First-principles data

DFT-HSE06 predicts that Na2TlPt3Ir3B7N7Te12 (P3) has a theoretical band gap of 0.51 eV.

DFT-r2SCAN gives ZrInAl2 (P4/mmm) a theoretical band gap of 0.00 eV.

DFT-r2SCAN gives lanthanum gallium garnet (P1) a theoretical band gap of 3.82 eV.

HSE06+D3 predicts that Cs4Li3MgSbTe3 (P2_1/m) has a theoretical band gap of 1.91 eV.

r²SCAN+U+rVV10 predicts that the magnesium vanadium fluoride MgV2F12 (P-3) has a theoretical band gap of 3.65 eV.

DFT-HSE06 gives ordered KMg0.75Zn0.25P (P-42m) a theoretical band gap of 2.17 eV.

an optimally tuned hybrid with spin-orbit coupling predicts that Ga2S3 (Imm2) has a theoretical band gap of 3.15 eV. Experimentally, Ga2S3 (monoclinic, Cc) has a band gap of 3.05 eV (single crystal, 300 K, thermoreflectance).

DFT-HSE06 predicts that scandium sesquiselenide (Fddd) has a theoretical band gap of 1.38 eV. Experiment gives it a band gap of 2.13 eV.

DFT-HSE06 predicts that the barium terbium gallium selenide Ba2TbGaSe5 (Cmc2_1) (remark: 4f levels left out) has a theoretical band gap of 1.95 eV.

HSEsol predicts that Bi2MgCd2I3Br9 (P31m) has a theoretical band gap of 3.26 eV.

DFT-HSE06 gives lithium zirconium oxide (Fddd) a theoretical band gap of 5.84 eV. As measured, Li2ZrO3 (C2/c) has a smallest direct gap of 5.5 eV (powder, UV-vis diffuse reflectance).

r²SCAN+rVV10 predicts that the K-Au-Sn compound KAu2Sn2 (I4/mmm) has a theoretical band gap of 0.00 eV.

DFT-HSE06 predicts that stannous telluride (Cmcm) has a theoretical band gap of 0.21 eV. When SnTe (Fm-3m) is measured, the band gap is 0.18 eV.

DFT-HSE06 gives AsSeBr (P2_1/c) a theoretical band gap of 2.30 eV.

an optimally tuned hybrid with spin-orbit coupling gives the lithium zinc tin telluride Li2ZnSnTe4 (I-4) a theoretical band gap of 1.98 eV.

DFT-HSE06 predicts that Zn38PtGeTe40 (Pm) has a theoretical band gap of 0.56 eV.

DFT-HSE06 gives MgCrPt4 (P4/mmm) a theoretical band gap of 0.00 eV.

DFT-r2SCAN gives yttrium metaborate (C2) a theoretical band gap of 5.61 eV.

DFT-HSE06 predicts that NaSiB3 (R-3m) has a theoretical band gap of 3.39 eV.

DFT-r2SCAN gives the yttrium manganese germanide YMnGe (P-62m) a theoretical band gap of 0.00 eV.

DFT-HSE06 predicts that Zn2PCl (I-42d) has a theoretical band gap of 2.97 eV.

DFT-HSE06 predicts that OsTeS (P2_13) has a theoretical band gap of 0.87 eV.

G0W0 with spin-orbit coupling gives AuAlO2 (R-3m) a theoretical band gap of 1.69 eV.

r²SCAN+rVV10 predicts that Cs7InAs8S16 (P1) has a theoretical band gap of 1.78 eV.